{"compound": "C2NbW", "space_group": "Pmm2, no. 25", "system": "+3% [100] uniaxial strain", "method": "PBEsol", "calculated band-gap energy [eV]": 0.00}
{"compound": "Co12NbTaTi2", "space_group": "P4/mmm, no. 123", "system": "+1.6% [100] uniaxial strain", "method": "HSE12", "calculated band-gap energy [eV]": 0.00}
{"compound": "C2F3N", "space_group": "Cmc21", "system": "at 3 GPa", "method": "rVV10", "calculated band-gap energy [eV]": 6.59}
{"compound": "AsCaHg", "space_group": "C2/m, no. 12", "method": "HSE06", "calculated band-gap energy [eV]": 0.59}
{"compound": "CCoMgRu2", "space_group": "P4/mmm, no. 123", "method": "HSE06", "calculated band-gap energy [eV]": 0.00}
{"compound": "Al2InP3", "space_group": "Imm2, no. 44", "system": "constrained to the InAl2As3 lattice", "method": "WC", "calculated band-gap energy [eV]": 1.32}
{"compound": "As2Hf6Ni", "space_group": "P-62m, no. 189", "method": "HISS", "calculated band-gap energy [eV]": 0.00}
{"compound": "Bi2Ge3O9", "space_group": "P63/m, no. 176", "system": "ε_biax = +1.5% in the (0001) plane, all other strains zero", "method": "PBEsol", "calculated band-gap energy [eV]": 2.98}
{"compound": "NbSe2", "space_group": "P63mc, no. 186", "system": "-1% [11-20] uniaxial strain", "method": "GFN1-xTB (tight binding)", "remark": "doubtful: it relaxed to a cell whose proportions differ from the given one's by over 8%", "calculated band-gap energy [eV]": 0.00, "experiment": "unstrained NbSe2 (P63/mmc): band gap 0 eV (a metal, no gap)"}
{"compound": "BaCs2S4Zn2", "space_group": "C2/m, no. 12", "system": "constrained to the Cs2BaZn2Se4 lattice", "method": "PBEsol", "calculated band-gap energy [eV]": 1.98}
{"compound": "Hf2Sn3Te10", "space_group": "C2/m, no. 12", "method": "MS-PBEl", "calculated band-gap energy [eV]": 0.00}
{"compound": "CaGa2MgNi", "space_group": "P4/mmm, no. 123", "system": "pressurized to 6 GPa", "method": "HSE06", "calculated band-gap energy [eV]": 0.00}